DFT results

optB88-vdW run on Pt2Al3 (space group P-3m1) finished: formation energy = -1.03 eV/atom [observed: formation enthalpy = -475 kJ/mol (quoted from the de Boer and Pretorius compilations)]
PBEsol run on SnKSe2S (space group P-1, No. 2) finished: mh* (harmonic average over directions) = 1.348 m_e, Hill-averaged shear modulus GH = 7.59 GPa, VRH Young's modulus = 19.99 GPa, Γ-point frequency of the computational cell's topmost phonon branch = 436.0 cm^-1, ν_VRH = 0.317, isotropic aggregate VP = 2.699 km s⁻¹
PET-OMat-S+D3(BJ) (machine-learned potential) run on HgCd2S2Se (space group P1, No. 1) finished: Hill-averaged shear modulus GH = 19.04 GPa, VRH Young's modulus = 49.19 GPa, Γ-point frequency of the computational cell's topmost phonon branch = 313.9 cm^-1, enthalpy of mixing ΔH_mix from the C2 end members Hg3S2Se and Cd3S2Se = 11.70 meV per atom, ν_VRH = 0.292, isotropic aggregate VP = 3.076 km s⁻¹
PET-OMAD-S (machine-learned potential) run on cinnabar-type mercury telluride (remark: without LO-TO splitting) finished: highest phonon wavenumber at q = 0 (without LO–TO splitting) = 169 cm^-1 [observed: HgTe (zinc blende, F-43m): highest zone-centre phonon = 116 cm⁻¹ (film, 1.5 K, resonant Raman scattering)]
r²SCAN run on Al2NbW5 (space group P-4m2, No. 115) finished: electronic DOS in a window of about ±0.2 eV centered on the Fermi energy = 0.289 states/eV per atom
r²SCAN run on Al4InP4As (space group R3m, No. 160), -1% uniaxial strain along [1-100] finished: energy relative to the unstrained structure = 0.838 meV per atom, axial stress under uniaxial loading (tensile positive) = -1.217 GPa
r²SCAN run on HfSb2 (hafnium diantimonide) (space group P4/nmm, No. 129) finished: formation energy = -0.40 eV/atom
PBEsol run on Zn5Cd3S5Se3 (space group P3m1, No. 156) finished: V/N = 22.4 Å³ per atom
vdW-DF2 run on ZnMgNaRbAs2 (space group Pmm2, No. 25) finished: enthalpy of mixing ΔH_mix from the P4mm end members RbNaMg2As2 and RbNaZn2As2 = -16.35 meV per atom
PBEsol run on VCsS2 (space group C2/c, No. 15), -3% uniaxial strain along [010], other dimensions held finished: electronic DOS in a window of about ±0.2 eV centered on the Fermi energy = 0.581 states/eV per atom, electron spin polarization in an energy window around EF = -48.49 %, largest single-site spin moment (m_max) = 0.333 Bohr magnetons, energy relative to the unstrained structure = 2.176 meV per atom, axial stress under uniaxial loading (tensile positive) = -0.830 GPa
HSE06 run on Ta3Mo (space group Immm, No. 71), at 8 GPa (remark: without LO-TO splitting) finished: highest phonon wavenumber at q = 0 (without LO–TO splitting) = 230 cm^-1
r2SCAN-L run on Al5AuZr (space group P4/mmm, No. 123) finished: formation energy = -0.29 eV/atom
TPSSh run on Mg2Rb2PSb (space group P4mm, No. 99) finished: theoretical min. direct gap = 1.919 eV
PBEsol+DMFT run on Co2AgAl (space group P3m1), -1% uniaxial strain along [1-100] finished: long-time d-shell moment in the paramagnet (maximum over sites) = 1.281 Bohr magnetons, largest instantaneous d-shell magnetic moment = 1.776 Bohr magnetons, quasiparticle mass renormalisation = 3.060
PBEsol run on Al3InSb2As2 (space group R3m, No. 160) finished: lowest zone-center optical phonon frequency (negative if imaginary) = 37.33 cm^-1
r²SCAN run on Zn2Cu3Sr (space group P6/mmm, No. 191) finished: V/N = 16.6 Å³ per atom
PBEsol run on HgZn7S6Te2 (space group P3m1), +3% biaxial strain in the (0001) plane (remark: without LO-TO splitting) finished: highest phonon wavenumber at q = 0 (without LO–TO splitting) = 325 cm^-1
PBEsol+SOC run on HfIr (space group P4/mmm) finished: theoretical Eg = 0.00 eV
r²SCAN run on CsZnSbBrCl5 (space group P1) finished: Γ-point frequency of the computational cell's topmost phonon branch = 261.5 cm^-1
PBEsol run on CdZnSi2As4 (space group I-4, No. 82) finished: me* = 0.07 m_e
HSE06 run on Zr2Ru3Sn (space group P-3m1) finished: V/N = 16.7 Å³ per atom
PBEsol run on Cs2PoBrCl5 (space group I4mm) finished: lowest zone-center optical phonon frequency (negative if imaginary) = 27.80 cm^-1, direction-averaged optical dielectric constant = 3.402, directionally averaged long-wavelength refractive index = 1.845, refractive index difference ne − no = 0.041
HSE06+D3(BJ) run on Ti3Se2S4 (space group C2/m), at 2 GPa finished: electronic DOS in a window of about ±0.2 eV centered on the Fermi energy = 0.067 states/eV per atom
PBEsol run on CuSbTe2 (copper antimony ditelluride) (space group Pnma, No. 62) finished: Hill-averaged shear modulus GH = 20.04 GPa, VRH Young's modulus = 51.97 GPa, ν_VRH = 0.297, isotropic aggregate VP = 3.249 km s⁻¹, polycrystalline transverse sound velocity = 1.747 km s⁻¹